First-principles data

Ti₂Pb₃SiO₉ (#123) was studied in MACE-MPA-0 (machine-learned potential) (remark: without LO-TO splitting), where its highest phonon wavenumber at q = 0 (without LO–TO splitting) equals 793 cm-1.
Within PET-MAD-S 1.6 (machine-learned potential), Ta₂InLiN₄ (#119) is found to have a VRH shear modulus G of 131.7 GPa, an E_VRH of 334.3 GPa, a second-order elastic constant C11 of 496.1 GPa, a second-order elastic constant C12 of 207.8 GPa, a second-order elastic constant C13 of 104.0 GPa and a second-order elastic constant C33 of 387.1 GPa.
Ge₂BiSbS₅ (#8) (-1.5% uniaxial strain along [001]) was studied in DFT (r2SCAN), where its cell volume per atom equals 24.7 Å^3/atom.
WHfLi₂O₆ (#146) (-1.5% uniaxial strain along [0001]) was studied in HSE06@PBE, where its computed energy band gap equals 4.90 eV.
R8 germanium was studied in SCAN, where its density of electronic states g(E) within roughly 0.2 eV on either side of the Fermi level equals 0.091 states/eV per atom.
Li2TaVS6 (R3) was studied in DFT (PBE), where its computed energy band gap equals 0.51 eV.
Within DFT (PBE), CuScOTe (#25) (remark: without LO-TO splitting) is found to have a highest phonon wavenumber at q = 0 (without LO–TO splitting) of 396 cm-1.
A sheet of ReSSe was studied in DFT (PBE), where its DOS at E_F equals 0.523 states/eV per atom and its in-plane ⟨Y_2D⟩ equals 81.62 N/m.
Within DFT (PBE), ordered Ta₀.₅Nb₀.₅N (#44) is found to have a conduction-band effective mass of 0.48 m0.
Within MACE-MPA-0 (machine-learned potential), NiC₃P₄ (#121) (at 4 GPa) is found to have a cell volume per atom of 11.0 Å^3/atom.
Hf₂LaKO₆ (#123) was studied in DFT (PBEsol), where its formation energy from the elements equals -3.40 eV atom⁻¹.
TiMg₂SiO₆ (#146) was studied in DFT (r2SCAN), where its lattice parameter a equals 4.915 angstrom, its lattice parameter c equals 13.55 angstrom, its mass per unit volume equals 3.876 g/cm³, its mean NN distance equals 1.854 angstrom, its minimum first-shell coordination distance d_min of Mg equals 2.017 angstrom and its longest center-to-vertex distance in the Mg coordination polyhedron equals 2.161 angstrom.
rutile-type vanadium(II) fluoride was studied in HSE03, where its magnetic moment equals 1.00 μB per atom.
BiScSeTe2 (R3m) was studied in PBE+D3(BJ), where its bulk modulus B_0 equals 41 GPa.
anatase titanium dioxide (#141) (+2% biaxial strain in the (001) plane) was studied in GFN1-xTB (tight binding), where its lowest zone-center optical phonon frequency (negative if imaginary) equals -97.88 cm-1.
Within HSE06@PBE, ordered In₀.₁₂₅Ga₀.₈₇₅P (#156) is found to have a computed minimum direct band gap of 1.747 eV.
BiCd₂AsSe₆ (#157) was studied in PET-OMat-S (machine-learned potential), where its formation energy from the elements equals -0.18 eV atom⁻¹.
WVO₅ (#26) was studied in DFT (r2SCAN) (remark: doubtful: it includes the strain energy of another functional's geometry), where its formation energy from the elements equals -2.26 eV atom⁻¹.
Cs2Tl2MnO4 (P21/m) was studied in PBE+U, where its formation energy from the elements equals -1.42 eV atom⁻¹.
alpha-cristobalite silica (#92) (at 12 GPa) was studied in DFT (PBEsol) (remark: without LO-TO splitting), where its highest phonon wavenumber at q = 0 (without LO–TO splitting) equals 1126 cm-1. Experiment gives SiO2 (P41212) at ambient pressure a highest zone-centre phonon of 1196 cm⁻¹ (powder, infrared spectroscopy).
VTi₃O₆ (#6) (+1% uniaxial strain along [010]) was studied in DFT (PBEsol), where its cell volume per atom equals 10.5 Å^3/atom.
ordered InP₀.₄As₀.₆ (#44) was studied in DFT-LDA, where its formation energy from the elements equals -0.21 eV atom⁻¹.
Within HSE06@PBE, Cd₂SeSO₈ (#38) (-0.8% biaxial strain in the (001) plane) is found to have a computed energy band gap of 3.90 eV.
Within DFT (PBEsol), CoAuAs (#189) (at 5 GPa) (remark: doubtful) is found to have a minimum first-shell coordination distance d_min of Co of 2.548 angstrom.
Within DFT (PBE), VTaN₂ (#25) (-2% uniaxial strain along [100]) (remark: without LO-TO splitting) is found to have a highest phonon wavenumber at q = 0 (without LO–TO splitting) of 631 cm-1.
Within DFT (PBEsol), Cr₂WTaP₄ (#38) (+4.5% shear strain between [100] and [010]) is found to have a density of electronic states g(E) within roughly 0.2 eV on either side of the Fermi level of 0.448 states/eV per atom, an energy relative to the unstrained structure of 16.60 meV atom⁻¹ and a stress in shear of 8.720 GPa.
IrCoGeSi (P21) (-3% biaxial strain in the (001) plane) was studied in DFT (PBE), where its longest center-to-vertex distance in the Si coordination polyhedron equals 3.181 angstrom and its strain component in the direction normal to (001) equals 6.166 %.
Within PET-MAD-S 1.6 (machine-learned potential), ordered PtPdGe₀.₅Si₁.₅ (#6) (+1.5% uniaxial strain along [001]) is found to have a cell volume per atom of 15.3 Å^3/atom.
ordered MoSSe₀.₇₅Te₀.₂₅ (#156) was studied in PBE+D3(BJ) (remark: doubtful: the gap is so narrow that the bands may be inverted), where its hole effective mass (harmonic mean over directions) equals 2.151 m0.
Au₂InSb₃ (#44) (on the lattice of InGa2Sb3) was studied in DFT (PBEsol), where its density of electronic states g(E) within roughly 0.2 eV on either side of the Fermi level equals 0.630 states/eV per atom.
AgSn (P-6m2) was studied in AM05, where its density of electronic states g(E) within roughly 0.2 eV on either side of the Fermi level equals 0.333 states/eV per atom and its ⟨v_F⟩ equals 12.14 10⁵ m/s.
Within vdW-DF-cx, ordered In₀.₅Al₀.₅P (#160) (+2% biaxial strain in the (0001) plane, other dimensions held) is found to have a hole effective mass (harmonic mean over directions) of 0.277 m0.